Computed values

Task: estimate the DFT (PBEsol) result for Ga2AlP3 in Cc.
Answer: hole eff. mass (directional harmonic avg.) 0.319 m₀

Task: estimate the SevenNet-l3i5 (machine-learned potential) result for rhombohedral ZnSnSeTe in R3m (remark: doubtful: it relaxed to a cell whose proportions differ from the given one's by over 8%).
Answer: minimum optical phonon frequency ω_min at the Γ point (imaginary modes negative) 15.10 cm⁻¹

Q: What does DFT (PBE) give for orthorhombic GaVO4 in Cmmm?
A: The volume per atom is 10.3 Å3/atom.

Task: estimate the DFT (PBEsol) result for orthorhombic Hf2W in Cmmm.
Answer: formation enthalpy 0.16 eV/atom

Task: estimate the PET-OMAD-S (machine-learned potential) result for LiScZr2 in Pmm2 (at 6 GPa).
Answer: volume per atom 19.4 Å3/atom

Q: What does DFT (PBEsol) give for tetragonal Mo2Co2Ni in I4/mmm?
A: The volume per atom is 12.3 Å3/atom.

Task: estimate the GW (G₀W₀@PBE) result for tetragonal ordered Sn0.25Si0.75 in P-4m2 (+1% (110) biaxial strain).
Answer: calculated minimum direct energy gap 0.846 eV

When GaP (wurtzite, P63mc) is measured, the band gap is 2.13 eV (nanostructure, 4 K).
Task: estimate the GW (G₀W₀@PBE) result for wurtzite GaP in P63mc (-0.5% (0001) biaxial strain).
Answer: calculated minimum direct energy gap 2.107 eV